Computed values

Within PBEsol, wurtzite CdO (space group P63mc) is found to have a volume of 16.1 Å³/atom. When CdO (Fm-3m) is measured, the volume is 12.94 Å³/atom (diffraction).
Ta2MoPd (space group Fm-3m) was studied in MS2, where its volume equals 16.3 Å³/atom.
TiVC (space group Pmn21) was studied in LDA, where its volume equals 11.5 Å³/atom.
HgBiOTe (space group C2) was studied in PBEsol, where its volume equals 23.3 Å³/atom.
Within N12, Cs2KCdF6 (space group C2/m) is found to have a volume of 20.3 Å³/atom.
Within vdW-DF2, LaAgTe (space group P4/nmm) is found to have a volume of 33.0 Å³/atom.
Within PET-OMat-S+D3(BJ) (machine-learned potential), chalcopyrite CdSnAs2 is found to have a volume of 28.4 Å³/atom.
Li2TiO3 (space group Imm2) was studied in PET-MAD-S 1.6 (machine-learned potential), where its volume equals 8.6 Å³/atom. In experiments on Li2TiO3 (C2/c), the volume is 8.86 Å³/atom (diffraction).